DFT results

When potassium incorporated on the barium sublattice in cubic barium chloride (space group Fm-3m) (25% K) is calculated with WC, the theoretical maximum bandgap in the neighbourhood of the Fermi energy is 5.385 eV and the theoretical electronic gap between occupied and empty levels is 0.000 eV.

Experiment gives unstrained LiBr (rock salt, Fm-3m) a band gap of 7.6 eV (mostly low-temperature values). When lithium bromide (LiBr) (space group I4/mmm) (under +2% of biaxial strain in the (001) plane) is calculated with HSE06@PBE, the theoretical maximum bandgap in the neighbourhood of the Fermi energy is 5.875 eV and the theoretical electronic gap between occupied and empty levels is 5.875 eV.

We ran revPBE+D3(BJ) on a neutral gallium monovacancy (site 5 of 5) in Ga5Al2P2As5 (space group Cm) (42-atom cell) (remark: doubtful: the moment doesn't fit the electron count, so bands are partly filled on this k-mesh) and found that its theoretical maximum bandgap in the neighbourhood of the Fermi energy is 0.494 eV and its theoretical electronic gap between occupied and empty levels is 0.000 eV.

We ran mBJ on NiSi3P4 (space group I-42m) and found that its theoretical maximum bandgap in the neighbourhood of the Fermi energy is 0.689 eV and its theoretical electronic gap between occupied and empty levels is 0.689 eV.

We ran HSEsol on the neutral hydrogen interstitial in ordered W0.5Mo0.5STe (space group P-6m2) (24-atom cell) and found that its theoretical maximum bandgap in the neighbourhood of the Fermi energy is 0.491 eV, its theoretical electronic gap between occupied and empty levels is 0.000 eV, its total magnetic moment per cell is 1 μB and its maximum local spin moment is 0.262 μB.

When Bi substituting for Si in HfSiC2 (space group Cmc21) (under +1.5% of biaxial strain in the (10-10) plane (on the ordered crystal's own axes), 1 in 8) is calculated with GGA-PBEsol, the theoretical maximum bandgap in the neighbourhood of the Fermi energy is 0.442 eV and the theoretical electronic gap between occupied and empty levels is 0.000 eV.

When tin incorporated on the scandium sublattice in YScInN3 (space group P3m1) (1 in 4) is calculated with vdW-DF, the theoretical maximum bandgap in the neighbourhood of the Fermi energy is 0.691 eV and the theoretical electronic gap between occupied and empty levels is 0.000 eV.

We ran HSE on a neutral Hf vacancy in SnHfO4 (space group Cmmm) (24-atom cell) and found that its theoretical maximum bandgap in the neighbourhood of the Fermi energy is 2.884 eV, its theoretical electronic gap between occupied and empty levels is 0.168 eV, its total magnetic moment per cell is 3.999 μB and its maximum local spin moment is 0.737 μB.

Measurements on undoped ZnS (4H, P63mc) find a band gap of 3.85 eV. We ran GGA-PBE on selenium incorporated on the sulfur sublattice (site 2 of 2) in 4H-zinc sulfide (1 in 16) and found that its theoretical maximum bandgap in the neighbourhood of the Fermi energy is 2.316 eV and its theoretical electronic gap between occupied and empty levels is 2.316 eV.

When GaAl2F9 (space group Cmmm) is calculated with GGA-PBE, the theoretical maximum bandgap in the neighbourhood of the Fermi energy is 6.156 eV and the theoretical electronic gap between occupied and empty levels is 6.156 eV.

We ran DFT-LDA on BaCa3Zn2N4 (space group Amm2) and found that its theoretical maximum bandgap in the neighbourhood of the Fermi energy is 0.366 eV and its theoretical electronic gap between occupied and empty levels is 0.366 eV.

We ran GGA-PBEsol on a neutral manganese monovacancy in manganese sulfide (MnS) (space group R-3m) (28-atom cell) (remark: doubtful: the moment doesn't fit the electron count, so bands are partly filled on this k-mesh) and found that its theoretical maximum bandgap in the neighbourhood of the Fermi energy is 0.351 eV and its theoretical electronic gap between occupied and empty levels is 0.000 eV.

When ordered Ga0.25Al0.75P0.5As0.5 (space group Pm) is calculated with PBEsol+D3, the theoretical maximum bandgap in the neighbourhood of the Fermi energy is 1.243 eV and the theoretical electronic gap between occupied and empty levels is 1.243 eV.

We ran GGA-PBEsol on zinc incorporated on the aluminum sublattice (site 4 of 4) in ordered AlP0.75As0.25 (space group Pm) (25% Zn) and found that its theoretical maximum bandgap in the neighbourhood of the Fermi energy is 1.338 eV and its theoretical electronic gap between occupied and empty levels is 0.000 eV.

When undoped SiC (2H, P63mc) is measured, the band gap is 3.2 eV. When a neutral C vacancy in 2H-SiC (space group P63mc) (48-atom cell) is calculated with GGA-PBEsol, the theoretical maximum bandgap in the neighbourhood of the Fermi energy is 1.681 eV and the theoretical electronic gap between occupied and empty levels is 0.000 eV.

When ordered HfSnS3.5Te0.5 (space group Cm) is calculated with r²SCAN, the theoretical maximum bandgap in the neighbourhood of the Fermi energy is 0.218 eV and the theoretical electronic gap between occupied and empty levels is 0.218 eV.

We ran HSE06@PBE on tin incorporated on the arsenic sublattice (8-fold site) in CsRbSiAs2 (space group Ima2) (1 in 12) and found that its theoretical maximum bandgap in the neighbourhood of the Fermi energy is 0.788 eV, its theoretical electronic gap between occupied and empty levels is 0.706 eV, its total magnetic moment per cell is 1 μB and its maximum local spin moment is 0.162 μB.

We ran GGA-PBEsol on the neutral copper interstitial in Ba2HfO4 (space group I4/mmm) (35-atom cell) (remark: doubtful: the moment doesn't fit the electron count, so bands are partly filled on this k-mesh) and found that its theoretical maximum bandgap in the neighbourhood of the Fermi energy is 2.595 eV and its theoretical electronic gap between occupied and empty levels is 0.000 eV.

Experiment gives GeSe2 (amorphous) an optical gap of 2.25 eV. When germanium diselenide (GeSe2) (space group Fdd2) is calculated with revTPSS, the theoretical maximum bandgap in the neighbourhood of the Fermi energy is 1.644 eV and the theoretical electronic gap between occupied and empty levels is 1.644 eV.

We ran r²SCAN on a neutral oxygen monovacancy (site 1 of 4) in monoclinic lanthanum tantalate (space group P2_1/c) (24-atom cell) and found that its theoretical maximum bandgap in the neighbourhood of the Fermi energy is 3.169 eV and its theoretical electronic gap between occupied and empty levels is 0.765 eV.

As measured, undoped LiMgP (F-43m) has an optical gap of 2.43 eV (taken as a direct gap, at an unstated temperature). We ran r²SCAN on silicon incorporated on the phosphorus sublattice in half-Heusler LiMgP (space group F-43m) (1 in 16) and found that its theoretical maximum bandgap in the neighbourhood of the Fermi energy is 1.571 eV and its theoretical electronic gap between occupied and empty levels is 0.000 eV.

We ran r²SCAN+D3(BJ) on Hf2TiS6 (space group P-3m1) and found that its theoretical maximum bandgap in the neighbourhood of the Fermi energy is 0.658 eV and its theoretical electronic gap between occupied and empty levels is 0.658 eV.

We ran GGA-PBEsol on bismuth incorporated on the hafnium sublattice in ordered Hf0.25Zr0.25Ti0.5O2 (space group Cmm2) (1 in 4) and found that its theoretical maximum bandgap in the neighbourhood of the Fermi energy is 1.379 eV and its theoretical electronic gap between occupied and empty levels is 0.000 eV.

When cadmium incorporated on the gallium sublattice (site 1 of 2) in In3Ga2AlP6 (space group P3m1) (1 in 6) is calculated with revPBE+D3(BJ), the theoretical maximum bandgap in the neighbourhood of the Fermi energy is 0.781 eV and the theoretical electronic gap between occupied and empty levels is 0.000 eV.